Computed values

1. Na26Li2Mg24RhBi25 in P2: r²SCAN (remark: the magnetic order is undecided) magnetic moment 0.01 μ_B/atom
2. Cs3RbPtTe in Pmn2_1: r²SCAN+rVV10 magnetic moment 0.00 μ_B/atom
3. Mn7Al17O32 in P-43m: r²SCAN magnetic moment 0.09 μ_B/atom
4. Al3MoO6 in R3, (0001) surface: r²SCAN+U surface formation energy 1.47 J m-2
5. TlZn2RhSe4 in R-3m: r²SCAN mass density 6.82 g/cc, E_compound − E_competing phases 29 meV per atom, cohesive energy 3.22 eV atom⁻¹
6. matlockite-type BiOI: r²SCAN+D4 V/N 24.9 A^3/atom [experimental value: volume 24.16 Å³/atom (diffraction)]
7. Ba6Bi3O in Cmc2_1: r²SCAN+rVV10 (remark: the magnetic order is undecided) magnetic moment 0.08 μ_B/atom
8. Cd2SiS4 in Pnma: HSE calculated E_gap 2.79 eV
9. ZrNb2C2 in Immm: r²SCAN enthalpy of formation -0.74 eV atom⁻¹
10. Co2TaSbO6 in R3: r²SCAN+U+rVV10 bulk modulus 154 GPa
11. Al16Hf7GeO40 in Pmm2: r²SCAN0 magnetic moment 0.00 μ_B/atom
12. LaPdPt2 in R-3m, neutral point defect V_Pd: GGA-PBEsol change in total cell magnetization due to one vacancy 0.00 μ_B
13. Hf4Zr7TaN12 in C2/m: r²SCAN magnetic moment 0.00 μ_B/atom
14. PdSn2 in I4/mcm, (110)-oriented surface: r²SCAN surface formation energy 0.48 J m-2
15. La2Be30Si3 in P-6: GGA-PBEsol bulk modulus 109 GPa
16. Sr3ZrSi2O9 in P2_1/c: r²SCAN enthalpy of formation -3.37 eV atom⁻¹
17. Cd3Sn in Pm-3m, (110)-oriented surface: r²SCAN work function Φ 4.06 eV
18. Cs6Sc8O15 in C2/m: HSE calculated E_gap 4.23 eV
19. HfAl2Ge2 in P-3m1: r²SCAN mass density 6.72 g/cc, E_compound − E_competing phases 187 meV per atom, cohesive energy 4.42 eV atom⁻¹, density of states at the Fermi level 0.19 per eV per atom
20. Ni2Ge in P6_3/mmc, (11-24)-oriented surface, ISPIN = 1: r²SCAN surface formation energy 1.62 J m-2
21. Sc5Ni3 in P63/mcm: GGA-PBEsol magnetic moment 0.00 μ_B/atom
22. Ti3Mo2Ru2 in R-3m: r²SCAN V/N 15.0 A^3/atom
23. ZrSnO4 in Cmmm: HSE calculated E_gap 3.89 eV
24. Mg2RuH6 in Fm-3m: r²SCAN+rVV10 rigidity modulus 58 GPa, E-modulus 142 GPa
25. Ca7Cd4Sb4Te5 in R-3m: DD-RSH-CAM with spin-orbit coupling calculated E_gap 1.37 eV
26. Ti3NbGaGe7 in C2, (100)-oriented surface: r²SCAN surface formation energy 1.47 J m-2
27. B2TeO6 in P2_1/c: r²SCAN+D4 calculated E_gap 4.24 eV
28. SrLaIn2As3 in P3m1: r²SCAN+rVV10 magnetic moment 0.00 μ_B/atom
29. Mo2(ClF6)(PF6)F12 in Fm-3m: optB86b-vdW V/N 17.1 A^3/atom
30. TmTa2Pt15Sn2 in I4/mmm, (001)-oriented surface: the study of adsorption in HSE06 (starting from r²SCAN's structures) E_ads(H) from HSE06 -0.63 eV, E_ads(S) from HSE06 -2.11 eV, E_ads(H) − E_ads(S) (HSE06) 1.48 eV
31. Al2O3 in R-3m: r²SCAN calculated minimum direct band gap 3.21 eV [experimental value: Al2O3 (α (sapphire), R-3c): band gap 8.8 eV]
32. U3Ni3Bi4 in I-43d, face: (1 0 0): r²SCAN, with faces that PET-OMat relaxed and DFT didn't nanoparticle formation energy at a size of 5 nm, from slabs relaxed only with a machine-learned interatomic potential -0.198 eV atom⁻¹